Simulation summary

Fe2NpSi2 in I4/mmm, +4.5% biaxial strain in the (001) plane / PBEsol+SOC (remark: doubtful) / electronic DOS in a window of about ±0.2 eV centered on the Fermi energy: 1.767 states/eV per atom / max. atomic spin moment ms: 0.007 μ_B
In5ZnZr4 in P4/mmm / hybrid DFT (HSE06) / electronic DOS in a window of about ±0.2 eV centered on the Fermi energy: 0.434 states/eV per atom
Cu2Te in Cmcm, +2% biaxial strain in the (010) plane / r2SCAN+D4+SOC / electronic DOS in a window of about ±0.2 eV centered on the Fermi energy: 0.403 states/eV per atom / strain energy per atom: 2.058 meV atom⁻¹ / average in-plane normal stress (+ tensile, − compressive): 0.816 GPa
CoY in Cmcm, -3% uniaxial strain along [100] / DFT (r2SCAN) / electronic DOS in a window of about ±0.2 eV centered on the Fermi energy: 0.900 states/eV per atom / Fermi velocity averaged over the Fermi surface: 1.862 10⁵ m/s / strain energy per atom: 2.784 meV atom⁻¹ / uniaxial tensile stress (negative in compression): -1.682 GPa
CoPt7 in Fm-3m, -2% biaxial strain in the (001) plane / DFT (r2SCAN) / electronic DOS in a window of about ±0.2 eV centered on the Fermi energy: 0.968 states/eV per atom / spin polarisation of the electronic states near the Fermi level: -15.52 % / max. atomic spin moment ms: 2.352 μ_B / orbital magnetic moment of the most magnetic element: 0.037 μ_B / strain energy per atom: 12.77 meV atom⁻¹ / average in-plane normal stress (+ tensile, − compressive): -7.194 GPa
Mo7Ru in Im-3m / DFT (LDA) / electronic DOS in a window of about ±0.2 eV centered on the Fermi energy: 1.013 states/eV per atom
CuGe2MnSr in I-4m2, +1% uniaxial strain along [001] / DFT (LDA) / electronic DOS in a window of about ±0.2 eV centered on the Fermi energy: 0.599 states/eV per atom / spin polarisation of the electronic states near the Fermi level: -3.70 % / max. atomic spin moment ms: 2.697 μ_B / MAE per atom (> 0 for easy axis): -0.022 meV atom⁻¹ / magnetocrystalline anisotropy energy density (positive for an easy axis): -0.197 MJ/m³ / orbital magnetic moment of the most magnetic element: 0.019 μ_B
AlOZr3 in Cmcm, +1.5% biaxial strain in the (001) plane / DFT (r2SCAN) / electronic DOS in a window of about ±0.2 eV centered on the Fermi energy: 0.508 states/eV per atom / strain energy per atom: 5.903 meV atom⁻¹ / average in-plane normal stress (+ tensile, − compressive): 3.620 GPa
Y2Pt2In in P4/mbm, +3% biaxial strain in the (001) plane, other dimensions held / PBEsol+D3(BJ)+SOC (remark: doubtful) / electronic DOS in a window of about ±0.2 eV centered on the Fermi energy: 0.544 states/eV per atom
CoFeNi8 in Cmmm / DFT-PBEsol (remark: doubtful: the average over energy may be far from the value at the Fermi level itself, and can even change the other way) / electronic DOS in a window of about ±0.2 eV centered on the Fermi energy: 1.271 states/eV per atom
CoGeO3 (cobalt metagermanate) in R32 / DFT (LDA) / electronic DOS in a window of about ±0.2 eV centered on the Fermi energy: 0.697 states/eV per atom / spin polarisation of the electronic states near the Fermi level: -99.97 % / max. atomic spin moment ms: 2.604 μ_B [measured: CoGeO3 (C2/c): ordered moment = 4.39 μB (single crystal, for Co, 3 K, single-crystal neutron diffraction)]
AlPd2Sr2 in Fdd2, +2% biaxial strain in the (001) plane, other dimensions held / DFT (LDA) / electronic DOS in a window of about ±0.2 eV centered on the Fermi energy: 0.557 states/eV per atom
RuTa2W2 in I4/mmm / r2SCAN+SOC / electronic DOS in a window of about ±0.2 eV centered on the Fermi energy: 0.671 states/eV per atom
HfSi2 in P6222 / r2SCAN-L / electronic DOS in a window of about ±0.2 eV centered on the Fermi energy: 0.339 states/eV per atom
Rh2Cu7 in Fmmm, on the lattice of Rh2Pt7 / AM05 / electronic DOS in a window of about ±0.2 eV centered on the Fermi energy: 0.890 states/eV per atom
AgMg4Pd2Pt in R-3m / DFT (r2SCAN) / electronic DOS in a window of about ±0.2 eV centered on the Fermi energy: 0.345 states/eV per atom
CrN4Nb2Ti in R3m / hybrid DFT (HSE06) / electronic DOS in a window of about ±0.2 eV centered on the Fermi energy: 0.272 states/eV per atom / spin polarisation of the electronic states near the Fermi level: -0.37 % / max. atomic spin moment ms: 2.579 μ_B
RhSn in P213 / DFT (LDA) / electronic DOS in a window of about ±0.2 eV centered on the Fermi energy: 0.296 states/eV per atom
Rh3AgCu2Al2 in Pmmm / LDA (VWN) / electronic DOS in a window of about ±0.2 eV centered on the Fermi energy: 0.366 states/eV per atom
ZrNi4In in F-43m / MGGAC / electronic DOS in a window of about ±0.2 eV centered on the Fermi energy: 0.779 states/eV per atom
Mo7Ni in P4/mmm / MS0 / electronic DOS in a window of about ±0.2 eV centered on the Fermi energy: 0.706 states/eV per atom
B19 VPt in Pmma, at 2.5 GPa / WC / electronic DOS in a window of about ±0.2 eV centered on the Fermi energy: 0.977 states/eV per atom / Fermi velocity averaged over the Fermi surface: 3.163 10⁵ m/s
Al5CoCu4 in C2/m / DFT-PBEsol / electronic DOS in a window of about ±0.2 eV centered on the Fermi energy: 0.328 states/eV per atom / G_VRH: 74.44 GPa / E_Hill: 188.5 GPa / Poisson's ratio from the Hill-averaged bulk and shear moduli: 0.266 / longitudinal sound velocity vl (polycrystalline): 6.460 km s⁻¹ / vt (polycrystal): 3.648 km s⁻¹
CuSiY in P4/nmm, at 1.5 GPa / TM / electronic DOS in a window of about ±0.2 eV centered on the Fermi energy: 0.381 states/eV per atom
Ca4CdSn2 in R-3m, at 6 GPa / DFT (r2SCAN) / electronic DOS in a window of about ±0.2 eV centered on the Fermi energy: 0.229 states/eV per atom
Al3Ru in P6_3/mmc, +2% biaxial strain in the (11-20) plane / DFT (LDA) (remark: doubtful: the average over energy may be far from the value at the Fermi level itself, and can even change the other way) / electronic DOS in a window of about ±0.2 eV centered on the Fermi energy: 0.257 states/eV per atom
TcF6 (technetium hexafluoride) in R-3, at 4 GPa / DFT (LDA) / electronic DOS in a window of about ±0.2 eV centered on the Fermi energy: 1.476 states/eV per atom
MnNi6Ta in P4/mmm / TM / electronic DOS in a window of about ±0.2 eV centered on the Fermi energy: 0.468 states/eV per atom / spin polarisation of the electronic states near the Fermi level: 5.44 % / max. atomic spin moment ms: 3.513 μ_B
Al2CuTi2 in I4mm, -2% biaxial strain in the (001) plane / WC / electronic DOS in a window of about ±0.2 eV centered on the Fermi energy: 0.691 states/eV per atom
La2AlO2 in I4/mmm / HSEsol+SOC / electronic DOS in a window of about ±0.2 eV centered on the Fermi energy: 0.729 states/eV per atom
Ag3Co2Ni in P3m1, -1% biaxial strain in the (0001) plane / DFT-PBEsol / electronic DOS in a window of about ±0.2 eV centered on the Fermi energy: 0.997 states/eV per atom / spin polarisation of the electronic states near the Fermi level: -68.43 % / max. atomic spin moment ms: 1.755 μ_B / average in-plane normal stress (+ tensile, − compressive): -3.444 GPa
CuNb5 in P4/mmm / BLYP / electronic DOS in a window of about ±0.2 eV centered on the Fermi energy: 0.997 states/eV per atom